Simulation summary

Compound	Symmetry	Case	measured	Theory	Remark	Result
Ti5Cu3Al2	P3m1	neutral Al vacancy (site 1 of 2), 40-atom cell, from the pure elements	-	GGA-PBEsol	-	formation enthalpy 2.22 eV
Mn-Fe-Ni compound MnFe$_{5}$Ni$_{4}$	Pmmm	-	-	r²SCAN	-	net magnetic moment μ 2.06 Bohr magnetons per atom
Lu2 O7 Si2	C2/m	point defect Nb$_{Si}$, site fraction 1/6	undoped Lu2 O7 Si2 (C2/m): optical gap = 7.15 eV (10 K, exciton peak in synchrotron VUV luminescence excitation)	DD-RSH-CAM	-	theoretical largest energy gap near the Fermi level 4.128 eV; theoretical occupied-unoccupied gap 4.027 eV; net spin magnetisation per cell 1 μ_B; maximum spin magnetic moment on a single atom 0.502 μ_B
Al2 Ca1 O6 Si1	Cc	point defect Ni$_{Al}$ (6-fold site), site fraction 1/8	-	r²SCAN	-	net spin magnetisation per cell 3 μ_B; maximum spin magnetic moment on a single atom 2.014 μ_B
Ge1 N2 O1 Ti4	Amm2	-	-	DFT-LDA	-	average DOS within approximately ±0.4 eV of the Fermi level 0.502 states/eV per atom
BaPdSb2	P21/m	neutral Ba vacancy, 32-atom cell, from the pure elements	-	r²SCAN	-	formation enthalpy 3.93 eV
barium strontium calcium telluride Ba$_{4}$SrCa$_{3}$Te$_{8}$	R$\bar{3}$m	-	-	r²SCAN+rVV10	doubtful: it includes the strain energy of another functional's geometry	formation energy -2.00 eV per atom
V-Cu-Ga compound VCuGa$_{2}$	P4/mmm	neutral vanadium-on-Cu antisite, 32-site supercell, all Δμ = 0 relative to the elemental phases	-	r²SCAN	-	formation enthalpy 0.40 eV
4H-PbI$_{2}$	-	nanosheet, 3L	-	r²SCAN+rVV10	-	E$_{vac}$ − E$_{CBM}$ 3.80 eV
Sc-Pd compound ScPd	Cmcm	(110) surface, 9.4 Å thick	-	GGA-PBEsol	-	E$_{surf}$ 1.56 J/m²
Al2 O7 Si2(010) slab	P2$_{1}$/c	9.3 Å thick	-	r²SCAN	-	VBM depth below vacuum 8.14 eV
La-Pd-Al compound LaPd$_{4}$Al	Cmmm	point defect Hf$_{La}$, site fraction 1/6	-	r²SCAN+SOC	doubtful: it includes the strain energy of another functional's geometry	energy of substitution 2.03 eV